Calculated properties

formula	space group	system	method	remark	result	experimental value
delafossite PdCoO2	R-3m	-	PET-OMat-S (machine-learned potential)	-	min. optical phonon freq. at Γ (imag. as negative) 156.6 cm-1	-
Hf2Pt3	I4/mmm	-	SCAN+rVV10	-	density of states within about 0.2 eV of the Fermi energy 0.382 states/eV per atom	-
YMgAl4	F-43m	-	DFT (PBEsol)	-	B_0 74 GPa	-
MgCu2ZrTe4	I-42m	-	DFT (r2SCAN)	-	volumetric mass density 5.196 g/cc; mean nearest-neighbor separation 2.653 Å; a-axis lattice constant 6.236 Å; unit-cell edge length c 12.38 Å; ⟨d_NN⟩ (Zr site, 4-fold coordination) 2.769 Å	-
In6P2AsSb3	P3m1	-	DFT (PBEsol)	-	atomic volume 30.3 A^3/atom	-
Al4CO4	Cmc21	-	DFT (PBEsol)	-	ΔE_f -2.29 eV atom⁻¹	formation enthalpy -2303 kJ/mol, or -2.652 eV/atom (powder, 298.15 K, vapour pressure measurements)
ordered Sn0.125Ge0.125Si0.75	P-42m	-	DFT (r2SCAN)	-	Debye temperature from elastic constants 490.2 K	-
NdIrSi3	I4mm	lattice parameters set to NdCoSi3 values	PBEsol+SOC	-	theoretical electronic band gap 0.00 eV	-
BaC2	C2/c	-	PET-OMat-S (machine-learned potential)	-	atomic volume 23.9 A^3/atom	-
YZrB4	P6/mmm	SL with (m, n) = (2, 2)	DFT (r2SCAN)	-	ρ(300 K) 15.5 uOhm cm	-
Hg4Cu	I4/mmm	-	BEEF-vdW	doubtful: it relaxed to a cell whose proportions differ from the given one's by over 8%	ΔE_f 0.24 eV atom⁻¹	-
Ag4Al	Immm	-	LDA (VWN)	-	density of states within about 0.2 eV of the Fermi energy 0.253 states/eV per atom	-
CsInBr3	Imm2	-	DFT (PBEsol)	without LO-TO splitting	top zone-centre optical mode 226 cm-1	-
Na2AgAsSe4	I-4	-	DFT (PBEsol)	doubtful	relative permittivity ε_r (electronic contribution, averaged over directions) 8.628; polarization-averaged long-wavelength refractive index 2.937	-
NiAuSn	I4/mmm	-	SevenNet-0 (machine-learned potential)	-	atomic volume 17.8 A^3/atom	-
ordered Mg0.75Cd0.25ZnZr	I4mm	-	r2SCAN+SOC	-	theoretical electronic band gap 0.00 eV	-
hcp Ir	-	-	DFT (r2SCAN)	-	B_0 376 GPa	Ir (fcc, Fm-3m): bulk modulus 370 GPa
ordered In0.8Ga0.2P	I-4	[100] axis strained uniaxially by -1.5%	MACE-MPA-0 (machine-learned potential)	-	strain-induced change in total energy 1.130 meV per atom; longitudinal stress in uniaxial tension (+) or compression (−) -0.944 GPa	-
AsGa3N4	R3m	-	PET-OMat-S (machine-learned potential)	-	ΔE_f -0.08 eV atom⁻¹	-
MgIn2SnAs4	I-42m	-	DFT (PBEsol)	-	ΔE_f -0.23 eV atom⁻¹	-
InAl4Sb5	Imm2	-	DFT (PBEsol)	-	theoretical minimum direct energy gap 1.019 eV	-
K2NiF4-type Rb2MgF4	I4/mmm	[100] axis strained uniaxially by +2%	DFT (PBEsol)	without LO-TO splitting	top zone-centre optical mode 425 cm-1	-
LiCdPTe4	I-4	-2.4% uniaxial deformation along [110], cell otherwise fixed	DFT (PBEsol)	-	strain-induced change in total energy 1.448 meV per atom; longitudinal stress in uniaxial tension (+) or compression (−) -0.605 GPa	-
K2SrTa2O7	I4/mmm	-	MACE-MPA-0 (machine-learned potential)	-	ΔE_f -2.90 eV atom⁻¹	-
TiMoPtAl3	Amm2	-	DFT-LDA	doubtful: it includes the strain energy of another functional's geometry	ΔE_f -0.59 eV atom⁻¹	-
ZnSe	P42/mnm	-	HISS+SOC	-	theoretical electronic band gap 2.83 eV	ZnSe (F-43m): band gap 2.67 eV (300 K, direct)
TaMoVCrC2	P4mm	[110] axis strained uniaxially by +2%	DFT (r2SCAN)	-	atomic volume 11.6 A^3/atom	-
Na2LaBiS4	P2/m	-	r2SCAN0	-	atomic volume 24.5 A^3/atom	-
InGa2P2Sb	Cm	-	DFT (r2SCAN)	-	atomic volume 24.6 A^3/atom	-
MoNi2Ga	P4/mmm	-	BLYP	doubtful	average Fermi velocity 3.213 10⁵ m/s	-
SrLi2GeS2Se2	C2	-1% biaxial strain in the (001) plane	DFT (r2SCAN)	-	strain-induced change in total energy 1.252 meV per atom; mean in-plane stress σ_∥ (positive = tensile) -0.900 GPa	-
PtZn2Al	P63/mmc	-	PET-OMat-S (machine-learned potential)	-	elastic stiffness constant C44 33.66 GPa; ν_VRH 0.327; longitudinal sound speed in the polycrystalline material 4.417 km s⁻¹; polycrystalline transverse sound velocity 2.238 km s⁻¹; Debye temperature from elastic constants 297.0 K	-